r2SCAN+rVV10 predicts that ThIr3Ge2 [P6/mmm] has an incompressibility of 223 GPa, a G of 110 GPa and a Young's modulus of 284 GPa.

r2SCAN meta-GGA gives AlB [P-3m1] an incompressibility of 147 GPa, a G of 84 GPa and a Young's modulus of 212 GPa.

r2SCAN meta-GGA gives Ra2BaTiO5 [C2/m, no. 12] an incompressibility of 79 GPa, a G of 39 GPa and a Young's modulus of 101 GPa.

r2SCAN+rVV10 gives Li2BaI4 [P4/nbm] an incompressibility of 18 GPa, a G of 8 GPa and a Young's modulus of 20 GPa.

r2SCAN+rVV10 predicts that BeInF3 [Pnma, no. 62] has an incompressibility of 20 GPa, a G of 12 GPa and a Young's modulus of 29 GPa.

r2SCAN+rVV10 predicts that BiRhTe [P21/c, no. 14] has an incompressibility of 104 GPa, a G of 53 GPa and a Young's modulus of 135 GPa.

r2SCAN+rVV10 predicts that Zr3Pb2C2 [R-3m] has an incompressibility of 116 GPa, a G of 69 GPa and a Young's modulus of 173 GPa.

r2SCAN+rVV10 predicts that Na2Sc4Pd5 [I4/mmm, no. 139] has an incompressibility of 41 GPa, a G of 20 GPa and a Young's modulus of 52 GPa.

r2SCAN+rVV10 predicts that Sr2InN [Cmcm, no. 63] has an incompressibility of 41 GPa, a G of 26 GPa and a Young's modulus of 65 GPa.

r2SCAN meta-GGA gives Ti4N5 [C2/m, no. 12] an incompressibility of 246 GPa, a G of 155 GPa and a Young's modulus of 385 GPa.

r2SCAN+rVV10 gives VMo4B2As [I4/mcm] an incompressibility of 271 GPa, a G of 140 GPa and a Young's modulus of 358 GPa.

r2SCAN meta-GGA predicts that gahnite (ZnAl2O4) has an incompressibility of 213 GPa, a G of 110 GPa and a Young's modulus of 281 GPa. Experimentally, it has a bulk modulus of 211 GPa (polycrystal), a shear modulus of 95.1 GPa (gahnite, Voigt-Reuss-Hill average, Brillouin scattering) and a Young's modulus of 242 GPa (spinel, ceramic, fully dense).